PBE gives Sn4Ga5Mn2Nd3 (space group Immm) a lattice constant a of 4.392 Å, a lattice constant b of 10.90 Å and a lattice constant c of 12.86 Å.
r2SCAN gives a sheet of In2SeS (in-plane strain: -1.2%, biaxial) a mean distance to the nearest neighbour of 2.578 Å, a height between the outermost atoms of 5.282 Å, a shortest distance from S to its first shell of neighbours of 2.535 Å and a longest distance from S to its first shell of neighbours of 2.535 Å.
PET-MAD-S 1.6 (machine-learned potential) gives strontium digallide (space group P6/mmm) a lowest optical phonon at the zone centre (negative if imaginary) of 92.39 cm⁻¹.
SevenNet-l3i5 (machine-learned potential) gives TaSbO5 (space group Pm) (remark: doubtful) a volume of 14.1 Å³/atom.
SevenNet-l3i5+D3(BJ) (machine-learned potential) predicts that AuK2F5 (space group Cmcm) has a volume of 21.5 Å³/atom.
MACE-MPA-0 (machine-learned potential) gives NbTaO5 (space group Pmn2_1) (ε_[010] = -0.5%, uniaxial) an energy relative to the unstrained cell of 0.242 meV/atom and a uniaxial stress, positive in tension of -1.068 GPa.
PBE gives cubic perovskite BZO (under biaxial strain of +1% in the (111) plane) a lattice constant a of 4.243 Å, a density of 6.013 g/cm³, a mean distance to the nearest neighbour of 2.294 Å, a shortest distance from Zr to its first shell of neighbours of 2.121 Å, a longest distance from Zr to its first shell of neighbours of 2.121 Å and a strain normal to the (111) plane of -0.679 %. Experiment gives unstrained BaZrO3 (cubic perovskite, Pm-3m) a = 4.192 Å (powder, 300 K, X-ray diffraction). Experiment gives unstrained BaZrO3 (cubic, Pm-3m) a density of 6.26 g/cm³ (theoretical (X-ray) density).
LDA gives WRh (space group P4/mmm) a density of states within about 0.2 eV of the Fermi level of 0.495 states/eV per atom and a mean Fermi velocity of 7.321 10⁵ m/s.
r2SCAN+D3(BJ) predicts that Al3P2As (space group Imm2) (at the lattice parameters of Ga3P2As) has a hole mass (harmonic mean over directions) of 0.365 m_e.
HSE06@PBE predicts that CdHgCs4Te2 (space group R-3m) (under biaxial strain of -1% in the (0001) plane) has a computed band gap of 2.25 eV.
PBEsol predicts that Sn3Pb4Ge (space group P-43m) has a volume of 36.1 Å³/atom.
PBE gives Cd2SeSO8 (space group Pm) (-1% biaxial strain in the (001) plane) an energy relative to the unstrained cell of 1.018 meV/atom and a mean in-plane stress, positive in tension of -0.957 GPa.
PET-OMat-S (machine-learned potential) gives Ta3Si4C5Ge2 (space group Cm) (remark: without LO-TO splitting) a top optical phonon of 858 cm-1.
r2SCAN predicts that W3V2Ta (space group Cmmm) (ε_[100] = +1.5%, uniaxial) has a density of states within about 0.2 eV of the Fermi level of 0.750 states/eV per atom.
PBE+D4 predicts that BiAgOTe (space group P4/nmm) has a volume of 21.1 Å³/atom.
rVV10 predicts that GeScInS4 (space group R3m) has a volume of 22.7 Å³/atom.
PBEsol gives B1 aluminum nitride a computed smallest direct gap of 5.670 eV. Measurements on AlN (F-43m) find a smallest direct gap of 5.93 eV (film, spectroscopic ellipsometry).
MACE-MPA-0 (machine-learned potential) gives Cd6S5Se (space group P3m1) an elastic constant C44 of 12.02 GPa.
GFN1-xTB (tight binding) gives Al2PAs (space group R3m) (under biaxial strain of -0.5% in the (0001) plane) an energy relative to the unstrained cell of 0.502 meV/atom and a mean in-plane stress, positive in tension of -0.758 GPa.
WC gives La2TiBiO6 (space group P4/mmm) (remark: doubtful: it includes the strain energy of another functional's geometry) an energy of formation of -2.37 eV/atom.
PBE gives Cu2PdAuCe4 (space group Pmmm) a volume of 21.6 Å³/atom.
r2SCAN predicts that GeSiO4 (space group Cmmm) has a hole mass (harmonic mean over directions) of 1.275 m_e.
PBE+D3(BJ) gives Cd2SSe (space group P-4m2) (+3.6% shear strain between [100] and [001]) (remark: without LO-TO splitting) a top optical phonon of 250 cm-1.
PBE gives gallium antimonide (ε_[111] = +3%, uniaxial) a volume of 30.5 Å³/atom.